First-principles data

- Cd1 K2 S4 Sn1 (I-42m): r²SCAN mean atomic volume 25.7 Å³/atom
- Al3 Cu2 Sr4 (C2/m): PET-OMat-S (machine-learned potential) mean atomic volume 28.3 Å³/atom
- Cu1 F2 S1 Sb1 (Cmcm): vdW-DF-cx (remark: doubtful: it relaxed to a cell whose proportions differ from the given one's by over 8%) mean atomic volume 16.6 Å³/atom
- As1 In8 N4 P2 Sb1 (P1): r²SCAN mean atomic volume 21.6 Å³/atom
- Br1 F3 K2 Pd1 (Amm2): GGA-PBEsol mean atomic volume 20.0 Å³/atom
- Br1 Cl4 In1 K4 (Cm): GGA-PBEsol mean atomic volume 31.5 Å³/atom
- Au1 B2 Si1 V4 (Amm2): HSE mean atomic volume 12.0 Å³/atom
- Ge1 Rh5 Si2 (Pbam): HSE mean atomic volume 13.4 Å³/atom
- Ba1 Ga2 Ni1 (P21/m): r²SCAN mean atomic volume 21.9 Å³/atom
- MgHgZn2Te4 (I-4): HSE mean atomic volume 31.6 Å³/atom
- CaAu4Cd2 (I4/mmm): GGA-PBEsol mean atomic volume 19.7 Å³/atom
- Cu2 Ge1 Hf2 Sb2 Si1 (P-4m2): r²SCAN mean atomic volume 18.3 Å³/atom
- BeNa2SnSe4 (I-42m): GGA-PBEsol mean atomic volume 26.1 Å³/atom
- ordered CdS0.2Te0.8 (Imm2): Stillinger-Weber (force field) mean atomic volume 31.9 Å³/atom
- Al1 Cu1 (P21/m): vdW-DF-C09 mean atomic volume 13.5 Å³/atom; vs experimental value: Al1 Cu1 (C2/m): volume = 14.03 Å³/atom (diffraction)
- thortveitite-type manganese(II) pyroarsenate: r2SCAN+rVV10 (remark: not the ground state) mean atomic volume 12.5 Å³/atom; vs experimental value: volume = 12.57 Å³/atom (295 K, diffraction)